Simulation summary

r2SCAN run on Ba2YInTe5 (Cmc21, No. 36) finished: volume per atom = 37.2 Å^3/atom [experiment: volume = 35.49 Å³/atom (153 K, diffraction)]
r2SCAN run on Li2PbMgO4 (I-4m2, No. 119) finished: volume per atom = 10.4 Å^3/atom
r2SCAN run on ordered In0.125Ga0.875N (Cm, No. 8) finished: volume per atom = 11.9 Å^3/atom
r2SCAN+rVV10 run on Y5TeSe4 (C2/m) finished: volume per atom = 24.6 Å^3/atom
r2SCAN run on KCu4S3 (P4/mmm, No. 123) finished: volume per atom = 17.3 Å^3/atom
r2SCANh run on BaW3O10 (P21/c, No. 14) finished: volume per atom = 14.0 Å^3/atom
r2SCAN run on Ta2Cr3Al (R-3m, No. 166) finished: volume per atom = 14.0 Å^3/atom
r2SCAN run on Pd3CdH (Pm-3m) finished: volume per atom = 13.2 Å^3/atom
HSEsol run on ordered GaSb0.5P0.5 (P-4m2, No. 115) finished: volume per atom = 23.7 Å^3/atom
r2SCAN+rVV10 run on La5SbTe4 (I4/m, No. 87) finished: volume per atom = 33.9 Å^3/atom
r2SCAN+rVV10 run on Bi2Sn3Te6 (R-3m) finished: volume per atom = 33.2 Å^3/atom
r2SCAN run on Mg2GaAsN4 (Pmn21, No. 31) finished: volume per atom = 11.8 Å^3/atom
r2SCAN+rVV10 run on Cs2PdBi2 (Cmcm, No. 63) finished: volume per atom = 39.9 Å^3/atom
r2SCAN+rVV10 run on BaAsF (Cmcm) finished: volume per atom = 23.6 Å^3/atom
r2SCAN run on CsPaO3 (Pm-3m, No. 221) finished: volume per atom = 17.4 Å^3/atom
r2SCAN run on ThSiTe (I4/mmm) finished: volume per atom = 26.9 Å^3/atom
r2SCAN run on CaCu3Mn2Ru2O12 (C2/m, No. 12) finished: volume per atom = 9.8 Å^3/atom
r2SCAN+rVV10 run on BaAg2SiS4 (I222, No. 23) finished: volume per atom = 22.6 Å^3/atom
HSEsol run on Hg3SeS2 (C2, No. 5) finished: volume per atom = 24.4 Å^3/atom
HSEsol run on Al4SnS8 (R3m) finished: volume per atom = 19.0 Å^3/atom
r2SCAN run on SrZr2O5 (Cmcm) finished: volume per atom = 14.5 Å^3/atom
r2SCAN run on SrIn2As2 (P63/mmc, No. 194) finished: volume per atom = 28.5 Å^3/atom
r2SCAN run on Hf5Ge3 (I4/mcm, No. 140) finished: volume per atom = 18.9 Å^3/atom
r2SCAN run on La2Pt3Ge (R-3m, No. 166) finished: volume per atom = 20.0 Å^3/atom